First-principles data

crystal	space group	case	theory	remark	result	experimental value
indium nitride InN	-	-	PET-OMAD-S (machine-learned potential)	-	bulk modulus B0 129 GPa	bulk modulus = 125 GPa (wurtzite, X-ray diffraction)
hexagonal close-packed Y	-	-	DFT-PBEsol	-	calculated density 4.707 g cm⁻³; mean nearest-neighbour distance 3.484 Å; unit-cell parameter a 3.598 Å; c-axis length 5.594 Å; average of the 12 shortest interatomic distances from the Y site 3.541 Å	density = 4.47 g/cm³, a = 3.65, c = 5.73 Å (293 K)
NiAs-type SnIr	-	+0.8% (0001) biaxial strain	DFT-PBE	-	mean atomic volume 20.0 Å³ per atom	unstrained SnIr (P63/mmc): volume = 19.05 Å³/atom (diffraction)
ordered Sc0.5Al0.5N	P4/mmm	-	GW (G₀W₀@PBEsol)	-	calculated bandgap energy 1.84 eV	-
half-Heusler NiTiGe	F-43m	-	DFT-PBEsol	-	elastic stiffness coefficient c44 99.85 GPa; Poisson's ratio (Voigt–Reuss–Hill average) 0.263; aggregate compressional wave velocity VP 6.420 km s⁻¹; polycrystalline transverse sound velocity 3.643 km s⁻¹; ΘD (elastic) 493.8 K	-
CaPd2P2	I4/mmm	-	DFT-r2SCAN	-	calculated bandgap energy 0.00 eV	band gap = 0 eV (ThCr2Si2 type, a metal, no gap)
ζ′-SnAu5	-	-	PBE+rVV10L	-	calculated bandgap energy 0.00 eV	band gap = 0 eV (a metal, no gap)
Ir2CS	P63/mmc	-	DFT-r2SCAN	-	formation energy per atom 0.71 eV atom⁻¹	-
β-AlNi	-	under 7.5 GPa	DFT-PBE	without LO-TO splitting	highest phonon wavenumber at q = 0 (without LO–TO splitting) 315 cm^-1	-
potassium tantalum oxide KTaO3	Pm-3m	+0.75% (001) biaxial strain	DFT (LDA)	-	calculated bandgap energy 2.02 eV	unstrained KTaO3 (perovskite, Pm-3m): band gap = 3.6 eV
GeC	R-3m	+2.4% (0001) biaxial strain	DFT-PBEsol	-	polycrystalline transverse sound velocity 4.767 km s⁻¹; ΘD (elastic) 666.0 K	-
indium phosphide InP	-	uniaxial [111] strain of +2.4%, laterally clamped	DFT-PBEsol	-	hole eff. mass (directional harmonic avg.) 0.086 m_e; strain energy per atom 5.525 meV/atom; axial stress under uniaxial loading (tensile positive) 2.863 GPa	unstrained InP (F-43m): hole mass = 0.6 m_e (300 K)